Simulation summary

## Hf5Cd (space group P4/mmm, no. 123), -1% uniaxial strain along [100]
r2SCAN meta-GGA results
lattice constant c: 13.32 Å
crystal density: 12.68 g/cc
avg. NN distance rNN: 3.116 Å
distance from hafnium to the closest atom in its first coordination shell: 3.110 Å
longest Hf–neighbour distance in the first coordination sphere: 3.185 Å
average transverse strain: 0.320 %

## TiVGe (space group I4/mmm, no. 139), +1% uniaxial strain along [100]
r2SCAN meta-GGA results
lattice constant c: 13.91 Å
crystal density: 6.332 g/cc
avg. NN distance rNN: 2.579 Å
distance from germanium to the closest atom in its first coordination shell: 2.591 Å
longest Ge–neighbour distance in the first coordination sphere: 2.634 Å
average transverse strain: -0.440 %

## chalcopyrite copper indium ditelluride, -2% uniaxial strain along [100]
r2SCAN meta-GGA results
lattice constant c: 12.58 Å
crystal density: 5.966 g/cc
avg. NN distance rNN: 2.642 Å
distance from copper to the closest atom in its first coordination shell: 2.581 Å
longest Cu–neighbour distance in the first coordination sphere: 2.581 Å
average transverse strain: 0.764 %
observed: unstrained CuInTe2 (chalcopyrite, I-42d): a = 6.179, c = 12.365 Å (298 K), density = 6.1 g/cm³

## YPd2Ge2 (space group I4/mmm, no. 139), +0.5% uniaxial strain along [100]
r2SCAN meta-GGA results
lattice constant c: 10.09 Å
crystal density: 8.137 g/cc
avg. NN distance rNN: 2.617 Å
distance from yttrium to the closest atom in its first coordination shell: 3.242 Å
longest Y–neighbour distance in the first coordination sphere: 3.307 Å
average transverse strain: -0.145 %

## MgBiO3 (space group R-3, no. 148), -1% biaxial strain in the (10-10) plane
HSE06 hybrid DFT results
lattice constant c: 14.81 Å
crystal density: 7.102 g/cc
avg. NN distance rNN: 2.059 Å
distance from bismuth to the closest atom in its first coordination shell: 2.090 Å
longest Bi–neighbour distance in the first coordination sphere: 2.343 Å
strain along the (10-10) plane normal: 0.754 %

## alpha-divanadium pentoxide, +3% biaxial strain in the (100) plane
r2SCAN meta-GGA results
remark: doubtful: two programs disagree under PBEsol
lattice constant c: 4.508 Å
distance from oxygen to the closest atom in its first coordination shell: 1.572 Å
observed: V2O5 (Pmmn): a = 3.545, b = 11.498, c = 4.345 Å (diffraction, on the paper's own axes)

## ordered Hf0.25Zr0.5Ti0.25O2 (space group P-42m, no. 111), +0.5% biaxial strain in the (100) plane
r2SCAN meta-GGA results
lattice constant c: 5.088 Å
crystal density: 6.806 g/cc
avg. NN distance rNN: 1.998 Å
distance from zirconium to the closest atom in its first coordination shell: 2.095 Å
longest Zr–neighbour distance in the first coordination sphere: 2.353 Å
strain along the (100) plane normal: -0.365 %

## MgIr2Ga (space group P4/mmm, no. 123), +0.75% biaxial strain in the (100) plane
r2SCAN meta-GGA results
lattice constant c: 3.082 Å
crystal density: 14.01 g/cc
avg. NN distance rNN: 2.630 Å
distance from magnesium to the closest atom in its first coordination shell: 2.630 Å
longest Mg–neighbour distance in the first coordination sphere: 2.653 Å
strain along the (100) plane normal: -0.558 %

## ordered Mg0.2Cd0.8O (space group I4/m, no. 87), -1% biaxial strain in the (100) plane
HSE06 hybrid DFT results
lattice constant c: 4.574 Å
crystal density: 7.513 g/cc
avg. NN distance rNN: 2.216 Å
distance from oxygen to the closest atom in its first coordination shell: 2.141 Å
longest O–neighbour distance in the first coordination sphere: 2.504 Å
strain along the (100) plane normal: 1.079 %

## InFeF6 (space group P-1, no. 2), -1.5% uniaxial strain along [11-20]
HSE06 hybrid DFT results
lattice constant c: 5.617 Å
crystal density: 4.011 g/cc
avg. NN distance rNN: 1.950 Å
distance from fluorine to the closest atom in its first coordination shell: 1.931 Å
longest F–neighbour distance in the first coordination sphere: 2.077 Å

## Sc2HfNbO (space group P4/mmm)
r2SCAN meta-GGA results
remark: doubtful
lattice constant c: 4.544 Å

## BeCd2ZnS4 (space group R3m, no. 160), -2.4% uniaxial strain along [11-20]
r2SCAN meta-GGA results
lattice constant c: 39.10 Å
crystal density: 4.257 g/cc
avg. NN distance rNN: 2.315 Å
distance from beryllium to the closest atom in its first coordination shell: 2.063 Å
longest Be–neighbour distance in the first coordination sphere: 2.375 Å
average transverse strain: 0.776 %

## Cs2RbMg3H9 (space group R-3m, no. 166), -2% uniaxial strain along [11-20]
HSE06 hybrid DFT results
lattice constant c: 22.23 Å
crystal density: 3.005 g/cc
avg. NN distance rNN: 2.204 Å
distance from rubidium to the closest atom in its first coordination shell: 3.014 Å
longest Rb–neighbour distance in the first coordination sphere: 3.180 Å
average transverse strain: 0.349 %

## CsKLiBi (space group R3m, no. 160)
HSE06 hybrid DFT results
remark: doubtful: two programs disagree under PBEsol
lattice constant c: 21.37 Å

## PdHgS2 (space group P3m1, no. 156)
DFT (PBEsol) results
remark: doubtful
lattice constant c: 7.187 Å

## rhombohedral silver fulminate (AgNCO)
r2SCAN meta-GGA results
lattice constant c: 5.675 Å
crystal density: 3.762 g/cc
avg. NN distance rNN: 1.430 Å
distance from nitrogen to the closest atom in its first coordination shell: 1.175 Å
observed: a = 15.427, c = 5.726 Å (trigonal, single crystal, X-ray diffraction), density = 3.796 g/cm³ (trigonal, single crystal, X-ray density, X-ray diffraction)